Task: estimate the DFT-PBE result for In2Ag3Bi2 [C2/m].
Answer: density 9.375 g/cm³

Q: What does DFT-PBE give for Ba2BiTaO6 [Pmm2] ((100)-plane biaxial strain: +3%)?
A: The computed band gap is 2.09 eV.
Experiment gives Ba2BiTaO6 (R-3) a band gap of 3.2 eV (film, 40 nm, optical absorption).